{"formula": "Fe₃Ge", "sg": "Fm3̄m", "experiment": "Fe3Ge (Pm-3m): ordered moment 2.2 μB (for Fe, magnetization and Mossbauer spectroscopy)", "xc": "N12", "density of states within about 0.2 eV of the Fermi level [states/eV per atom]": 0.790, "mean Fermi velocity [10⁵ m/s]": 2.483, "spin polarisation near the Fermi level [%]": -24.03, "largest spin moment on one atom [μB]": 2.434}
{"formula": "NbPt₆Sn", "sg": "P4/mmm", "xc": "HSE06", "density of states within about 0.2 eV of the Fermi level [states/eV per atom]": 0.464}
{"formula": "MoTa₂NbC₄", "sg": "Pmmm", "xc": "HSE06", "density of states within about 0.2 eV of the Fermi level [states/eV per atom]": 0.335}
{"formula": "titanium arsenide (TiAs)", "sg": "P6̄m2", "case": "-1% biaxial strain in the (0001) plane", "xc": "AM05", "density of states within about 0.2 eV of the Fermi level [states/eV per atom]": 0.923, "mean Fermi velocity [10⁵ m/s]": 2.435, "spin polarisation near the Fermi level [%]": -20.87, "largest spin moment on one atom [μB]": 0.481, "energy relative to the unstrained cell [meV/atom]": 1.775, "mean in-plane stress, positive in tension [GPa]": -1.476}
{"formula": "Si₂CGe", "sg": "P6₃mc", "xc": "LDA+SOC", "density of states within about 0.2 eV of the Fermi level [states/eV per atom]": 0.176}
{"formula": "TaNb₃CN", "sg": "Cm", "case": "on the lattice of TaMo3CN", "xc": "HSE06", "density of states within about 0.2 eV of the Fermi level [states/eV per atom]": 0.466}
{"formula": "Ag₂Rh₅", "sg": "I4/mmm", "case": "+3% uniaxial strain along [001]", "xc": "optB88-vdW", "density of states within about 0.2 eV of the Fermi level [states/eV per atom]": 1.186}
{"formula": "YMn₂Si₂", "sg": "I4/mmm", "case": "on the lattice of ScMn2Si2", "experiment": "unstrained YMn2Si2 (I4/mmm): ordered moment 2.4 μB (for Mn)", "xc": "PBEsol+SOC", "density of states within about 0.2 eV of the Fermi level [states/eV per atom]": 0.512, "largest spin moment on one atom [μB]": 1.683, "largest orbital moment on one atom, in size [μB]": 0.026}
{"formula": "Ni₂CuAl", "sg": "I4/mmm", "xc": "HSE06", "density of states within about 0.2 eV of the Fermi level [states/eV per atom]": 0.213, "mean Fermi velocity [10⁵ m/s]": 10.18}
{"formula": "La₂AgIn₃", "sg": "P3m1", "case": "at 6 GPa", "xc": "r2SCAN", "density of states within about 0.2 eV of the Fermi level [states/eV per atom]": 0.173}
{"formula": "rutile-type iridium oxide", "case": "+3% uniaxial strain along [001]", "xc": "HSEsol+SOC", "density of states within about 0.2 eV of the Fermi level [states/eV per atom]": 0.266}
{"formula": "MgHfCu4", "sg": "F-43m", "xc": "r2SCAN", "density of states within about 0.2 eV of the Fermi level [states/eV per atom]": 0.320}